First-principles data

Formula, Symmetry, Method, Result, lab value
TaTiPbRbS₆, "P2₁/m, no. 11", DFT (r2SCAN), volume 24 Å³/atom, -
ZnGeSe3, C2221, r2SCAN+rVV10, bulk modulus 38 GPa, -
Ba2Ta15O32, R-3, DFT (r2SCAN), volume 13 Å³/atom, volume 12.61 Å³/atom (diffraction)
Pd₉Ti₇Sb₉, "C2, no. 5", DFT (r2SCAN), "spin polarisation of the current, negative for the minority spin 38 %; lowest plasma frequency of any direction 0.79 eV; highest plasma frequency of any direction 1.19 eV; resistivity times mean free path 71.3 10⁻¹⁶ Ω m²; resistivity times mean free path, along the best axis 54.8 10⁻¹⁶ Ω m²; resistivity times mean free path, along the worst axis 95.9 10⁻¹⁶ Ω m²", -